{"formula": "ordered Sr0.8Ca0.2O", "sg": "R-3m, #166", "xc": "G0W0 with spin-orbit coupling", "calculated band gap [eV]": 5.67}
{"formula": "Cs24Pr8InSb15O48", "sg": "P3m1", "xc": "HSE06", "remark": "4f levels left out", "calculated band gap [eV]": 3.37}
{"formula": "alpha-As2Se3", "observed": "band gap 1.99 eV (single crystal, 10 K, electroabsorption)", "xc": "HSE06", "calculated band gap [eV]": 2.07}
{"formula": "TlNbOBr4", "sg": "C2, #5", "xc": "evGW0", "calculated band gap [eV]": 2.80}
{"formula": "Co2Ni13", "sg": "P-1, #2", "xc": "PBEsol", "calculated band gap [eV]": 0.00}
{"formula": "Pb3TiO6", "sg": "C2/m, #12", "xc": "HSE06", "calculated band gap [eV]": 1.95}
{"formula": "ScIn3O6", "sg": "Ia-3, #206", "xc": "HSE06", "calculated band gap [eV]": 3.50}
{"formula": "Li2VSiO5", "sg": "P4/nmm, #129", "xc": "r2SCANh", "calculated band gap [eV]": 3.15}